Ce2N2Se (P-3m1): calculated and measured properties

Lattice constant c: lab: 7.048 Å (single crystal, single-crystal X-ray diffraction) | calculated: DFT-HSE06 6.916 Å